How well do first-principles methods describe C13H6Cl2N3O2 (P21/c)?

Volume. Calculations give 12.19 Å³/atom with HSE06+D3, 11.81 Å³/atom with rVV10, 11.65 Å³/atom with r2SCAN+rVV10 and 11.8 Å³/atom with r2SCAN+D3(BJ). Measurements give 12.42 Å³/atom (293 K, diffraction).